First-principles data

1. monoclinic ordered Hf₀.₅Ti₀.₅SSe (space group Pm), two-dimensional crystal, 1L: r²SCAN+rVV10 ionization energy 5.70 eV
2. Mo3CrN4 (space group P-6m2), (11-20) surface, 4.2 Å film: MACE-MPA-0 (machine-learned potential) surface energy 2.00 J/m2
3. TaCo2Cu (space group P3m1), (11-20) surface, 4.0 Å film: PBE net magnetic moment 0.79 μB/atom
4. paraelectric CsH₂PO₄: r2SCAN formation energy -1.96 eV/atom; vs experiment: formation enthalpy = -374 kcal/mol (298 K)
5. trigonal Al₆SbAs₅ (space group P31m): PBEsol formation energy -0.37 eV/atom
6. B2 NiGa, substitutional Mn impurity at the Ni site (Mn_Ni), 1 in every 16 substituted: MACE-MPA-0 (machine-learned potential) substitution energy 0.64 eV
7. tetragonal CsPbICl₂ (space group P4/mmm): PBE formation energy -1.42 eV/atom
8. trigonal ordered In₀.₅Al₀.₅Sb₀.₅As₀.₅ (space group P3m1): PBE lattice constant a 4.378 Å, lattice constant c 7.182 Å, density 4.715 g/cm³, mean distance to the nearest neighbour 2.589 Å, mean distance from Sb to its 4 nearest neighbours 2.733 Å
9. tetragonal ThSiO₄ (space group I4₁/amd), (110) slab, 10.1 Å thick film: r2SCAN ionization energy 7.27 eV
10. galena (PbS) (space group Fm3̄m), (110) slab, 14.6 Å thick film: HSE06 electron affinity 3.99 eV; vs experiment: PbS (Fm-3m): electron affinity = 4.6 eV (300 K)
11. trigonal ordered In₀.₅Ga₀.₅P (space group P3m1), neutral vacant P site (Va_P) (site 1 of 6), 36-atom simulation cell: PBE (remark: doubtful) net spin moment of the cell 0.384 μB, largest spin moment on one atom 0.027 μB
12. hcp Au, (0001) slab, 21.9 Å thick film: LDA theoretical band gap 0.00 eV; vs experiment: bulk Au (Fm-3m): band gap = 0 eV (a metal, no gap)
13. tetragonal La₂CuSi (space group P4/mmm): LDA (remark: doubtful: it includes the strain energy of another functional's geometry) formation energy -0.26 eV/atom
14. tetragonal SrMgSe₂ (space group P4/mmm): r2SCAN theoretical band gap 1.54 eV
15. trigonal PdAuSn₂ (space group P3̄m1), (112̄0) slab, 6.2 Å thick film: LDA (remark: doubtful: it includes the strain energy of another functional's geometry) surface energy 1.09 J/m2
16. LuLa (space group P-6m2): PET-OMat-S (machine-learned potential) volume 33.4 Å³/atom
17. Ga₂O₃, slab model of the (100) surface, around 12 angstroms thick, outermost gallium swapped out for indium: RPBE+D3 ionization energy 6.58 eV
18. orthorhombic MgZn₂O₃ (space group Cmc2₁), neutral vacant Zn site (Va_Zn) (site 1 of 2), 24-atom simulation cell: r2SCAN net spin moment of the cell 2 μB, largest spin moment on one atom 0.419 μB
19. orthorhombic FePCl (space group Pmn2₁), (100) slab, 6.6 Å thick film: PBE (remark: doubtful) surface energy 0.92 J/m2
20. triclinic Se₈Cl (space group P1), middle one of the dopant pairs: PBE shortest distance between the two Cl atoms 4.587 Å
21. TiO2 (space group P6222), (11-20) surface, 9.5 Å film: PBEsol ionization energy 7.26 eV; vs experiment: TiO2 (anatase, I41/amd): ionisation energy = 7.3 eV (valence band maximum relative to vacuum)
22. orthorhombic NbMo (space group Cmmm), (010) slab, 9.2 Å thick film: PBE mean distance to the nearest neighbour 2.734 Å, distance between the film's outermost nuclei 6.910 Å, shortest distance between two atoms 2.685 Å
23. orthorhombic As (space group Cmce), two-dimensional crystal, thickness of 2 layers: LDA electron affinity 4.30 eV
24. monoclinic MoReSe₄ (space group Cm), two-dimensional crystal, thickness of 2 layers: PBE+D3(BJ) density of states within about 0.2 eV of the Fermi level 0.425 states/eV per atom